Q: What does r²SCAN give for cubic LiLuHg$_2$ (space group Fm$\bar{3}$m)?
A: The volumetric mass density is 11.56 g/cm^3, the decomposition energy ΔE$_d$ (compound minus competing phases) is 4 meV/atom, the crystal binding energy relative to isolated atoms is 2.15 eV atom⁻¹ and the electronic density of states at the Fermi level N(E$_F$) is 0.53 per eV per atom.

Q: What does r²SCAN give for CaGeO$_3$ perovskite (space group Pnma) (remark: without LO-TO splitting)?
A: The top zone-centre optical mode is 793 cm⁻¹.

Task: estimate the r²SCAN result for cubic Ni$_3$Si$_7$ (space group Im$\bar{3}$m).
Answer: formation enthalpy 0.0 eV atom⁻¹

Task: estimate the r²SCAN with spin-orbit coupling result for CsTl3Te2 (space group P3m1).
Answer: spin splitting at the bottom of the conduction band with the r2SCAN meta-GGA 0.000 meV, r²SCAN VB-edge uniaxial spin fraction 50 %, VB-edge spin splitting Δ$_v$ from r2SCAN 64 meV, CBM Rashba splitting parameter calculated with r²SCAN 0.02 eV Å and r2SCAN-calculated Rashba SOC parameter α of the VB edge 1.15 eV Å

Q: What does r²SCAN give for LiCa2NS (space group P4/mmm)?
A: The magnetic moment is 0.0 Bohr magnetons per atom.

Q: What does r²SCAN+rVV10 give for BiCdSe2Cl (space group C2/m)?
A: The static ε$_r$ is 30.

Q: What does r²SCAN+rVV10 give for monoclinic CsBr$_4$Cl (space group P2$_1$/m)?
A: The calculated Kane energy E$_P$ of the lowest direct interband transition is 0.05 eV.

Q: What does r²SCAN give for monoclinic Li$_3$Cu$_2$SbO$_6$ (space group C2/c)?
A: The volumetric mass density is 5.07 g/cm^3, the decomposition energy ΔE$_d$ (compound minus competing phases) is 35 meV/atom and the crystal binding energy relative to isolated atoms is 4.23 eV atom⁻¹.

Task: estimate the r²SCAN result for cubic Ac$_3$ThPbAs$_3$ (space group Pm$\bar{3}$m).
Answer: mean atomic volume 33 A^3/atom

Task: estimate the r²SCAN result for orthorhombic NbO$_2$F (space group Pmma).
Answer: formation enthalpy -3.1 eV atom⁻¹

Task: estimate the r²SCAN result for monoclinic Ga$_4$Ge$_3$O$_{12}$ (space group C2/m).
Answer: volumetric mass density 5.89 g/cm^3, decomposition energy ΔE$_d$ (compound minus competing phases) 11 meV/atom and crystal binding energy relative to isolated atoms 4.95 eV atom⁻¹

Task: estimate the r²SCAN+D4 result for monoclinic BiAuO$_2$ (space group C2/c) (remark: without LO-TO splitting).
Answer: top zone-centre optical mode 620 cm⁻¹

Task: estimate the r²SCAN result for Li3Ca4IrN4 (space group Cmmm).
Answer: r2SCAN electron-phonon resistivity at room temperature in the lowest-resistivity direction 2.35 uOhm cm, maximum-to-minimum directional resistivity ratio from the r²SCAN functional 835.25, r2SCAN electron-phonon resistivity at 77 K in the Ziman approximation 0.50 uOhm cm, temperature coefficient of the phonon-limited resistivity at room temperature in r2SCAN 0.542 % per K, Drude mean free time of electrons at room temperature from the r2SCAN functional 71.9 fs and intraband plasma energy at the r2SCAN level 3.11 eV

Q: What does HSE06 give for corundum-type Mg$_4$Ta$_2$O$_9$?
A: The calculated direct band gap is 5.97 eV.

Q: What does r²SCAN give for monoclinic Tl$_2$BiF$_7$ (space group Cm)?
A: The mean atomic volume is 17 A^3/atom.

Task: estimate the PBEsol, harmonic result for Li3ScSb2 (space group P-3m1) (element: Sb).
Answer: minimum PBEsol ω$_{opt}$ at Γ (< 0 if imaginary) 97 cm⁻¹, PBEsol wavenumber of the highest mode at q = 0 with no LO-TO correction 420 cm⁻¹, lowest phonon frequency at cell-doubling q-points (PBEsol, negative if imaginary) 55 cm⁻¹, PBEsol minimum phonon frequency ω$_{min}$ (negative if imaginary, otherwise set to 0) 0 cm⁻¹, upper edge of the PBEsol phonon spectrum 430 cm⁻¹ and centroid of the PBEsol phonon density of states 221 cm⁻¹

Task: estimate the r²SCAN result for cubic Sc$_4$Ge$_3$ (space group I$\bar{4}$3d).
Answer: volumetric mass density 4.69 g/cm^3, decomposition energy ΔE$_d$ (compound minus competing phases) -3 meV/atom, crystal binding energy relative to isolated atoms 4.89 eV atom⁻¹ and electronic density of states at the Fermi level N(E$_F$) 0.11 per eV per atom

Q: What does HSE06+D3 give for monoclinic SbAsO$_3$ (space group Pc)?
A: The mean atomic volume is 16 A^3/atom.
Measurements on SbAsO3 (P21/c) find a volume of 16.22 Å³/atom (diffraction).

Task: estimate the HSE06 result for Na2MgSiO4 (space group Pc).
Answer: calculated direct band gap 5.75 eV

Q: What does r²SCAN+rVV10 give for monoclinic BiSbTeSe$_2$ (space group P2$_1$/m)?
A: The mean atomic volume is 30 A^3/atom.

Task: estimate the r²SCAN, from the optical spectrum result for trigonal YCuCl (space group P$\bar{3}$m1).
Answer: ħω_p (Drude) 3.08 eV

Task: estimate the r²SCAN result for BaMn2Sb2 (space group I4/mmm).
Answer: mean atomic volume 28 A^3/atom

Q: What does HSE06 give for rhombohedral KScO$_2$ (space group R$\bar{3}$m)?
A: The calculated direct band gap is 5.90 eV.

Task: estimate the r²SCAN+rVV10 result for hexagonal TaSb (space group P6$_3$/mmc).
Answer: volumetric mass density 12.16 g/cm^3, crystal binding energy relative to isolated atoms 5.51 eV atom⁻¹ and electronic density of states at the Fermi level N(E$_F$) 0.258 per eV per atom